Benchmark for MnPO4·H2O (C2/c)

Volume
- calculated, r2SCAN+U+rVV10: 9.72 Å³/atom
- calculated, r²SCAN: 9.88 Å³/atom
- calculated, r2SCAN+U: 9.9 Å³/atom
- experiment: 9.76 Å³/atom (diffraction)